DFT results

Crystal  Space group  Case  experimental value  Theory  Remark  Result
AgCoAl  I4mm  +4.5% biaxial strain in the (001) plane, other dimensions held  -  GGA-PBEsol  -  average DOS within approximately ±0.2 eV of the Fermi level 0.532 states/eV per atom; strain energy per atom 49.31 meV/atom; mean in-plane stress (negative in compression) 11.64 GPa
rock-salt LiCl  Fm-3m  -1% uniaxial strain along [111]  unstrained LiCl (NaCl structure, Fm-3m): band gap = 9.5 eV (approximate value)  BLYP  -  calculated band gap 6.15 eV
Rb2GeS3  C2/m  under biaxial strain of +1% in the (100) plane  -  GGA-PBEsol  -  calculated band gap 2.18 eV
InAlNSb  R3m  -  -  r²SCAN  -  average DOS within approximately ±0.2 eV of the Fermi level 0.214 states/eV per atom
CoCd3O4  Pm  -  -  DFT-LDA  doubtful  average DOS within approximately ±0.4 eV of the Fermi level 0.440 states/eV per atom
Sr2CaWO6  Pmmn  -  Sr2CaWO6 (P21/c): highest zone-centre phonon = 818 cm⁻¹ (powder, Raman)  GGA-PBEsol  without LO-TO splitting  top zone-centre optical mode 855 cm^-1
Rb2Cu2Ti2PN3  Fmm2  -  -  GGA-PBEsol  -  calculated band gap 0.59 eV
Ti2Cl3I3  Pm  +2.25% uniaxial strain along [010], other dimensions held  -  vdW-DF-cx  doubtful: the gap is so narrow that the bands may be crossed or inverted  calculated band gap 0.09 eV